compound & space group & system & theory & remark & result & experiment \\
\hline
B1 LiCl & - & uniaxial [001] strain of -0.8% & DFT (PBEsol) & - & lowest ω$_{opt}$(Γ) (< 0 if imaginary) 203.5 cm-1; ε$_{∞}$ (isotropic average) 3.087; polarization-averaged long-wavelength refractive index 1.757; birefringence (n$_{e}$ − n$_{o}$) -0.003 & unstrained LiCl (Fm-3m): electronic permittivity 2.79 (square of refractive index); unstrained LiCl (NaCl type, Fm-3m): refractive index 1.662 (at 589 nm, 291 K) \\
B2 AuCd & Pm-3m & - & DFT (PBEsol) & - & bulk modulus B$_{0}$ 119 GPa & - \\
KHP$_{2}$O$_{6}$ & R32 & - & PBE+D3(BJ) & - & calculated E$_{gap}$ 0.20 eV & - \\
Sb$_{2}$SSeI$_{2}$ & P2$_{1}$/m & uniaxial [001] strain of -1.6% & PBE+D3(BJ) & - & a 8.561 Å; cell length b 4.100 Å; lattice parameter c 10.10 Å; crystallographic density D$_{x}$ 5.701 g/cm3; avg. NN distance r$_{NN}$ 2.762 Å; minimum distance from S to its nearest neighbors 2.510 Å & - \\
ScAlN$_{2}$ & R-3m & - & PET-MAD-S 1.6 (machine-learned potential) & - & V/N 9.7 Å3/atom & - \\
HfTi$_{2}$NbN$_{4}$ & Pmm2 & external pressure of 3 GPa & DFT (PBEsol) & - & V/N 10.1 Å3/atom & - \\
Na$_{4}$ZnPAs & R3m & - & MACE-MPA-0 (machine-learned potential) & - & V/N 26.0 Å3/atom & - \\
Na$_{5}$InS$_{4}$ & P2$_{1}$/m & under biaxial strain of +1.5% in the (010) plane & DFT (PBEsol) & - & effective mass of electrons 0.27 m_e & - \\
cubic SrTiO$_{3}$ & - & uniaxial [001] strain of +2% & DFT (PBE) & without LO-TO splitting & maximum zone-center phonon frequency (no LO-TO splitting) 510 cm-1 & unstrained SrTiO3 (cubic perovskite, Pm-3m): highest zone-centre phonon 546 cm⁻¹ (earlier experimental reports) \\
Mg$_{2}$Pb$_{3}$Se$_{5}$ & I4/mmm & ε = +1.6% along [100], all other strain components zero & DFT (PBE) & - & avg. NN distance r$_{NN}$ 2.800 Å; minimum distance from Mg to its nearest neighbors 2.634 Å; distance from magnesium to the furthest atom in its first coordination sphere 3.050 Å & - \\
Co2InSb & P21 & +0.75% uniaxial strain along [001] & DFT (r2SCAN) & - & distance from cobalt to the furthest atom in its first coordination sphere 3.302 Å; mean ε$_{trans}$ -0.245 % & - \\
Eu$_{2}$FeSb$_{2}$ & P6$_{3}$mc & - & PBE+U & - & calculated E$_{g}$ sampled on the k-grid (possibly larger than the full-zone gap, set to 0 when less than 0.1 eV) 0.00 eV & - \\
TaSi$_{5}$C$_{3}$Ge$_{3}$ & P3m1 & - & GFN1-xTB (tight binding) & - & electronic density of states near the Fermi level (within about 0.4 eV) 0.360 states/eV per atom & - \\
BaPbZrHfO$_{6}$ & Pmm2 & - & DFT (PBE) & - & formation energy -3.07 eV atom⁻¹ & - \\
NiAg$_{2}$ & I4/mmm & - & DFT (PBEsol) & - & average v$_{F}$ 4.640 10⁵ m/s; Drude ħω_p (rms average over x, y and z) 5.660 eV; Drude plasma frequency for light polarized in the basal plane 5.794 eV; ω$_{p}$ ∥ c 5.382 eV; direction-averaged ρλ 8.554 10⁻¹⁶ Ω m²; ab-plane ρ × λ 7.683 10⁻¹⁶ Ω m² & - \\
LiCaCrF6 & P-31c & - & hybrid DFT (HSE06) & - & maximum local spin moment 2.876 μ_B & - \\
Ge$_{2}$N$_{2}$O & Cmc2$_{1}$ & +2.4% biaxial strain in (100), no Poisson relaxation & MACE-MPA-0 (machine-learned potential) & - & E(ε) − E(0) 9.777 meV per atom; mean in-plane stress (negative in compression) 4.454 GPa & - \\
HfSnTe2Se2 & C2 & - & hybrid DFT (HSE06) & - & calculated E$_{g}$ (direct) 1.036 eV & - \\
FePdAgIn & F-43m & external pressure of 4 GPa & DFT (PBEsol) & without LO-TO splitting & maximum zone-center phonon frequency (no LO-TO splitting) 184 cm-1 & - \\
GeSe$_{2}$ & P-3m1 & - & PBE+D3(BJ) & - & elastic stiffness c13 24.59 GPa; elastic stiffness c33 26.95 GPa; elastic stiffness c44 10.38 GPa; Poisson's ratio (Voigt–Reuss–Hill average) 0.294 & - \\
AuTeI & P2$_{1}$/c & under biaxial strain of -1.5% in the (010) plane & PBE+D3(BJ) & - & a 6.937 Å; cell length b 7.683 Å; lattice parameter c 7.310 Å; crystallographic density D$_{x}$ 7.991 g/cm3; avg. NN distance r$_{NN}$ 2.676 Å; minimum distance from Te to its nearest neighbors 2.663 Å & AuTeI (P21/c): a = 7.313, b = 7.624, c = 7.255 Å (crystal structure determination, on the paper's own axes) \\
TaMoN2 & P-3m1 & +0.8% biaxial strain in the (10-10) plane & DFT (PBE) & - & V/N 10.6 Å3/atom & - \\
Zr$_{3}$SiO$_{8}$ & P2/m & - & MACE-MPA-0 (machine-learned potential) & - & formation energy -3.20 eV atom⁻¹ & - \\
Al$_{4}$PAs$_{2}$Sb & R3m & uniaxial [0001] strain of +1% & MACE-MPA-0 (machine-learned potential) & - & lowest ω$_{opt}$(Γ) (< 0 if imaginary) 53.64 cm-1 & - \\